{"compound": "AgCl6Cs2Na", "space_group": "I4/mmm", "method": "HSE06", "theoretical E_g (direct) [eV]": 1.07}
{"compound": "AgSbS2 (silver antimony disulfide)", "space_group": "C2", "method": "HSE06", "theoretical E_g (direct) [eV]": 1.56, "lab value": "AgSbS2 (miargyrite, monoclinic, Cc): band gap 1.72 eV (powder, diffuse reflectance spectroscopy)"}
{"compound": "BCNa", "space_group": "P6_3/mmc", "method": "r2SCAN", "calculated density [g/cm³]": 2.68, "E_compound − E_competing phases [meV atom⁻¹]": 24, "crystal binding energy relative to isolated atoms [eV per atom]": 5.08}
{"compound": "KCuSe", "space_group": "P21/c", "method": "r²SCAN+rVV10", "calculated density [g/cm³]": 4.14, "crystal binding energy relative to isolated atoms [eV per atom]": 3.32}
{"compound": "KMnCl3 (potassium manganese trichloride)", "space_group": "Pm-3m", "system": "transition: Néel", "method": "r²SCAN linear response, Monte Carlo", "AFM transition temperature T_N from linear-response J_ij [K]": 163, "lab value": "KMnCl3 (Pnma): Néel temperature 100 K (roughly)"}
{"compound": "Mn2NiO6V", "space_group": "P1", "method": "r²SCAN+rVV10", "enthalpy of formation [eV per atom]": -2.11}
{"compound": "SrLaV2O6", "space_group": "I-4", "method": "r²SCAN+U+rVV10", "maximum atomic magnetic moment μ_max [μB]": 1.32, "saturation magnetic polarisation J_s [T]": 0.00, "min(E_non-FM) − E_FM [meV per magnetic atom]": -6}
{"compound": "AuNi2Sn4", "space_group": "R-3m", "method": "r2SCAN", "bulk modulus [GPa]": 101}
{"compound": "LiMgN (lithium magnesium nitride)", "space_group": "I-4", "method": "HSE06", "theoretical E_g (direct) [eV]": 3.56, "lab value": "LiMgN (alloy, Fm-3m): band gap 3.3 eV"}
{"compound": "Ni3O4", "space_group": "Cmmm", "method": "r²SCAN+U", "calculated density [g/cm³]": 5.75, "E_compound − E_competing phases [meV atom⁻¹]": 11}
{"compound": "Pt5AlSb", "space_group": "P4/mmm", "method": "r2SCAN", "enthalpy of formation [eV per atom]": -0.46}
{"compound": "BaMg5Sb4", "space_group": "P3m1", "method": "HSEsol", "theoretical E_g (direct) [eV]": 0.76, "theoretical E_g^SOC [eV]": 0.14, "calculated density [g/cm³]": 4.04, "E_compound − E_competing phases [meV atom⁻¹]": 71}
{"compound": "BePd2Si", "space_group": "P2_1", "method": "r2SCAN", "calculated density [g/cm³]": 8.21, "E_compound − E_competing phases [meV atom⁻¹]": 13, "crystal binding energy relative to isolated atoms [eV per atom]": 4.71, "DOS at the Fermi level [per eV per atom]": 0.21}
{"compound": "double perovskite Cs2AgAsCl6", "space_group": "Fm-3m", "method": "r²SCAN+rVV10", "volume [Å^3/atom]": 27.7}
{"compound": "Mg2NiRu3Sn2", "space_group": "Pn-3m", "method": "r2SCAN", "calculated density [g/cm³]": 8.83, "E_compound − E_competing phases [meV atom⁻¹]": 5, "crystal binding energy relative to isolated atoms [eV per atom]": 4.37, "DOS at the Fermi level [per eV per atom]": 0.51}
{"compound": "InBr (indium monobromide)", "space_group": "Cmcm", "method": "AFQMC on cohesion (against r²SCAN)", "cohesive energy correction ΔE_coh from AFQMC [eV per atom]": 0.20}
{"compound": "Tl3MnBr5", "space_group": "P63/mcm", "method": "r²SCAN+U+rVV10", "theoretical E_gap [eV]": 2.22}
{"compound": "Na2TeI6", "space_group": "R-3", "method": "r²SCAN+rVV10", "exfoliation energy [meV/Å²]": 11.6}
{"compound": "B4ReTa5", "space_group": "P4/m", "method": "PBE", "bulk modulus [GPa]": 285}
{"compound": "Ba3Ir2O9", "space_group": "R-3m", "method": "r2SCAN", "volume [Å^3/atom]": 14.0}
{"compound": "I3Ir2LuTe4", "space_group": "P-1", "method": "r²SCAN+D4", "volume [Å^3/atom]": 34.3}
{"compound": "triclinic CaGe2O5", "system": "gap: G0W0, wavelength: 589, thickness: 500", "method": "r²SCAN with independent particles and G0W0's gap", "polarization-dependent absorption edge shift [eV]": 0.52, "α(589 nm) [per μm]": 0.00, "high-frequency dielectric constant ε_∞ in the independent-particle approximation": 3.18, "Abbe coefficient": 62.0}
{"compound": "NaS2Sc", "space_group": "R-3m", "method": "an optimally tuned hybrid", "theoretical E_gap [eV]": 3.36}
{"compound": "Gd2Hf2O7", "space_group": "Fd-3m", "method": "r2SCAN", "enthalpy of formation [eV per atom]": -3.80}
{"compound": "CaFeO2", "space_group": "P-42_1m", "method": "r²SCAN linear response, mean field", "mean-field T_N from linear-response exchange constants [K]": 579}
{"compound": "Bi2KNaSr2", "space_group": "I-42d", "method": "PBE", "magnetic moment [μB/atom]": 0.00}
{"compound": "BeZr6I12", "space_group": "R-3", "method": "r²SCAN+rVV10", "volume [Å^3/atom]": 32.8}
{"compound": "BaCuKMn2S4", "space_group": "Cmme", "method": "r2SCAN", "volume [Å^3/atom]": 22.3}
{"compound": "Cl3RbSr", "space_group": "Pnma", "method": "r²SCAN+rVV10", "volume [Å^3/atom]": 32.6}
{"compound": "Cl2HLu", "space_group": "P6_3/mmc", "method": "HSE06", "theoretical E_gap [eV]": 5.38}
{"compound": "RbMgPO4 (magnesium rubidium phosphate)", "space_group": "R-3", "method": "r²SCAN+rVV10", "volume [Å^3/atom]": 14.2}
{"compound": "chalcopyrite BCuSe2", "space_group": "I-42d", "method": "r2SCAN", "volume [Å^3/atom]": 16.9}